Computed values

crystal; space group; case; theory; result; experimental value
L12 PdCu₃; Pm-3m; -; DFT (PBEsol); "density of states within about 0.2 eV of the Fermi level 0.379 states/eV per atom; mean Fermi velocity 6.948 10⁵ m/s"; -
hexagonal TiAl; P-6m2; -; DFT (PBEsol); "density of states within about 0.2 eV of the Fermi level 1.285 states/eV per atom; mean Fermi velocity 2.906 10⁵ m/s"; -
Ta2W2GeSi7; Cm; As substituting for Ge, 1 in 4; DFT (PBEsol); substitution energy -0.2 eV; -
monoclinic Nb₆AsP₅; C2; neutral As antisite on the P site (AsP) (site 2 of 3), supercell size: 36 atoms, reference: pure elements; DFT (PBE); defect formation energy 0.7 eV; -
monoclinic Ge₂Sb₂Te₅; Cm; -; DFT (PBEsol); shortest distance between two atoms 2.739 Å; -
Cd₂SnO₄; -; thin (010)-oriented layer, t ≈ 10 Å, outermost Cd atoms replaced with Zn; DFT (PBEsol); electron affinity 5.7 eV; -
TiMoGe2; P-6m2; (010) surface, 9.1 Å film; DFT (PBE); surface energy 1.6 J/m²; -
monoclinic Ti₂V₂GeSi₇; C2; -; r2SCAN meta-GGA; density of states within about 0.4 eV of the Fermi level 0.346 states/eV per atom; -
2H-CdI₂; P-3m1; free-standing 2D crystal, 4L; LAK; calculated smallest direct gap 3.114 eV; CdI2 (P63mc): smallest direct gap = 3.8 eV (at an unstated temperature, by optical reflectivity, on a single crystal)
CdZnSeTe; P3m1; -; DFT (PBE); energy of formation -0.5 eV per atom; -
rhombohedral MgIn₂Se₄; R-3m; substitutional Ga on the Mg site (GaMg), substituted fraction x = 1/4; rev-vdW-DF2; "lattice constant a 4.106 Å; lattice constant c 39.91 Å; mean distance from the doped site to its 6 nearest neighbours 2.710 Å; change in volume per atom 0.488 %"; -
Cs₂AgSbCl₆ double perovskite; Fm-3m; neutral Ag antisite on the Cs site (AgCs), periodic cell with 30 atoms; DFT (PBEsol); "calculated widest gap near the Fermi level 1.248 eV; calculated gap between filled and empty levels 1.248 eV"; -